DFT results

Within vdW-DF-cx, a freestanding sheet of MnBi2Te4 in #166 (2-layer stack) is found to have a net spin moment of 0.71 μ_B/atom. Within PBE, ZnSiN2 in #160 is found to have an elastic stiffness constant C13 of 80.73 GPa, an elastic stiffness constant C33 of 340.5 GPa and an elastic stiffness constant C44 of 75.60 GPa. Within r2SCAN, Nb replacing Mo (site 2 of 2) in MoN in #194 (sublattice concentration 1/16) is found to have an average DOS within approximately ±0.4 eV of the Fermi level of 0.397 states/eV per atom. FePt4Co3 in #115 was studied in LDA, where its net spin moment equals 1.13 μ_B/atom. Cd2ZnS2Se in I-4m2 was studied in WC (remark: doubtful: it includes the strain energy of another functional's geometry), where its E_form equals -0.65 eV per atom. a (111)-oriented L12 FeNi3 surface (d_slab = 6.0 Å) was studied in PBE (remark: doubtful: it includes the strain energy of another functional's geometry), where its surface energy per unit area equals 2.01 J/m^2. Within PBEsol, a neutral Cu vacancy (10-fold site) in KCu3S2 in C2/m (36-atom cell, from the pure elements) is found to have a formation energy E_f of 0.21 eV. Within LDA, VGe3 in Pm-3n is found to have an average DOS within approximately ±0.4 eV of the Fermi level of 0.671 states/eV per atom, a spin polarisation in the vicinity of the Fermi level of -13.56 % and a maximum spin magnetic moment on a single atom of 1.755 Bohr magnetons. S replacing N (next to 2 In, 2 Sc and 2 Y) in YSc2InN4 in #47 (sublattice concentration 1/16) was studied in PBE (remark: doubtful: it includes the strain energy of another functional's geometry), where its energy of substitution equals 1.09 eV. Within PBE, Rb2K2OBr2 in #44 is found to have a unit-cell parameter a of 5.264 Å, a b of 5.514 Å and a unit cell dimension c of 17.19 Å. AlNbO4 in #36 was studied in r2SCAN, where its electron effective mass equals 2.40 m_0. A neutral Ag-on-Cd antisite in Ag3Cd in P63/mmc (24-atom cell) was studied in r2SCAN, where its average outward relaxation of the first-neighbor shell around the defect equals -0.015 Å and its max. displacement of host atoms equals 0.016 Å. Within PBEsol, Li2CaSiO4 in #121 is found to have a unit-cell parameter a of 5.024 Å, a unit cell dimension c of 6.441 Å, a density ρ of 2.983 g/cm3, a mean nearest-neighbor separation of 1.814 Å and a shortest interatomic distance d_min of 1.648 Å. When it is measured, a = 5.047, c = 6.486 Å (diffraction). Within PET-OMat-S (machine-learned potential), WAu3 in #225 is found to have a V/N of 17.3 Å^3/atom. Within PBE, a (001)-oriented Ta2Mo surface in #69 (d_slab = 20.4 Å) is found to have a work function φ of 4.68 eV. a (010)-oriented TaVO5 surface in #11 (d_slab = 3.7 Å) was studied in HSE06, where its calculated direct band gap equals 3.365 eV.